formula, space group, case, functional, remark, result, expt.
Ni2AuInSb, P3m1, "(11-20) surface, 8.5 Å film", rVV10, -, work function 4.7 eV, -
monoclinic Y2Se3, C2/m, "neutral yttrium monovacancy (V_Y) (site 2 of 3), 30-atom simulation cell, Se-rich chemical potentials", PET-OMat-S+D3(BJ) (machine-learned potential), -, defect formation energy 3.0 eV, -
rhombohedral NiCoRhIr(11-20), R3m, film 3.9 angstroms in thickness, GGA-PBEsol, -, work function 4.7 eV, -
PtNi2Si3, R3m, "(11-20) surface, 5.6 Å film", GGA-PBEsol, "doubtful: the cells may differ in a second way, such as a distortion that only some of them made, so their differences needn't come from the stated change", surface energy 1.7 J/m², -
rhombohedral SnGaBiTe, R3m, -, HSE06+D3(BJ), doubtful: it includes the strain energy of another functional's geometry, energy of formation -0.1 eV per atom, -
monoclinic Mg2C3, C2/m, "tin-for-magnesium substitution (Sn_Mg), 1-in-24 replacement", HSE, doubtful: it includes the strain energy of another functional's geometry, substitution energy 3.5 eV, -
orthorhombic Bi3NaO4Br2, Amm2, -, r²SCAN, -, calculated band gap 2.7 eV, -
wolframite-type TaInO4, -, "platinum-for-tantalum substitution (Pt_Ta), x_Pt = 25%", LDA, -, net spin moment of the cell 1 μB; largest spin moment on one atom 0.331 μB, -
cubic MnCrVTi, F-43m, -, MACE-MPA-0 (machine-learned potential), -, energy of formation -0.2 eV per atom, -
cubic Co8N, Fm-3m, -, HSE, "doubtful: the cells may be in different spin or electronic states, so their differences needn't come from the stated change", net moment 1.5 μB per atom, -
orthorhombic Hf2CaSrO6, Imm2, "zirconium-for-hafnium substitution (Zr_Hf), 1-in-6 replacement", r²SCAN, -, calculated widest gap near the Fermi level 4.607 eV; calculated gap between filled and empty levels 4.607 eV, -
cubic TaZrBa2O6, Fm-3m, -, MACE-MPA-0 (machine-learned potential), -, shear modulus (Hill average) 75.04 GPa; Young's modulus (Hill average) 192.5 GPa; elastic constant C11 268.6 GPa; elastic constant C12 86.73 GPa; elastic constant C44 65.98 GPa; Poisson's ratio (Hill average) 0.282, -
trigonal AlInSbAs(11-20), P3m1, film 4.3 angstroms in thickness, N12, doubtful: it includes the strain energy of another functional's geometry, surface energy 0.4 J/m², -
orthorhombic Co7Rh3(110), Amm2, film 7.8 angstroms in thickness, GGA-PBEsol, -, surface energy 2.7 J/m², -
TaAlCoCu3, R3m, -, GGA-PBEsol, -, density of states within about 0.4 eV of the Fermi level 0.500 states/eV per atom, -
hexagonal SnTi4N2O, P-6m2, -, r²SCAN, -, density of states within about 0.2 eV of the Fermi level 0.525 states/eV per atom, -
Ta2NbAl2, P4/mbm, "(100) surface, 13.9 Å film", GGA-PBEsol, -, calculated band gap 0.0 eV, -
monoclinic Y5SbSe4, C2/m, "chlorine-for-selenium substitution (Cl_Se) (site 2 of 2), 1-in-20 replacement", r²SCAN, -, density of states within about 0.4 eV of the Fermi level 0.476 states/eV per atom, -
tetragonal GaPd2MgSr, I-4m2, "neutral palladium on the gallium site (Pd_Ga), 25-atom cell, chemical potentials of the pure elements", OFR2, doubtful: it includes the strain energy of another functional's geometry, defect formation energy 0.4 eV, -
tetragonal B2CS(110), I-42d, film 10.2 angstroms in thickness, r²SCAN, -, electron affinity 4.3 eV, -
rhombohedral Zn3RuZr2, R-3m, "neutral zinc monovacancy (V_Zn), 24-atom host supercell", HSE, -, density of states within about 0.4 eV of the Fermi level 0.683 states/eV per atom, -
trigonal NbTa2CN2, P3m1, "tungsten-for-niobium substitution (W_Nb), 1-in-4 replacement", r2SCAN+SOC, -, substitution energy 0.6 eV, -
wolframite-type MoMgO4(110), P2/c, film 7.2 angstroms in thickness, HSE, -, calculated smallest direct gap 4.546 eV, "bulk MoMgO4 (C2/m): band gap 4.97 eV (single crystal, optical absorption edge)"
Hf2Ta3VC6, P3m1, "neutral C vacancy (site 2 of 6), 48-atom cell", LDA, -, density of states within about 0.4 eV of the Fermi level 0.315 states/eV per atom, -